PBEsol predicts that ZnSnBi2 in I-42d, #122 (uniaxial [001] strain of -0.75%) has a volume per atom of 34.1 Å³/atom.
PBEsol predicts that Al3GaSnAs2Se in Cm, #8 has an electron band mass of 0.09 mₑ.
HSE06 predicts that MnSiO3 in R-3 (on the lattice of MnGeO3) has a magnetization M of 0.00 μB/atom.
PET-OMAD-S (machine-learned potential) gives GaAl5N3As3 in P3m1, #156 a ΔEf of -0.48 eV per atom.
TM gives chalcopyrite BeGeN2 ((100) biaxial strain, ε = -0.8%) an energy relative to the unstrained structure of 1.309 meV/atom and an average of the two in-plane principal stresses (tension taken as positive) of -2.849 GPa.
SevenNet-l3i5 (machine-learned potential) predicts that LaAg2Si2 in I4/mmm has a volume per atom of 20.0 Å³/atom. As measured, it has a volume of 19.63 Å³/atom (diffraction).
PBEsol predicts that B1 quicklime has a volume per atom of 13.6 Å³/atom. In experiments on CaO (Fm-3m), the volume is 13.97 Å³/atom (293 K, diffraction).
PET-MAD-S 1.6 (machine-learned potential) gives BaCaAg2As2 in P-3m1 (+2% biaxial strain in the (11-20) plane, other dimensions held) an energy relative to the unstrained structure of 7.117 meV/atom and an average of the two in-plane principal stresses (tension taken as positive) of 2.191 GPa.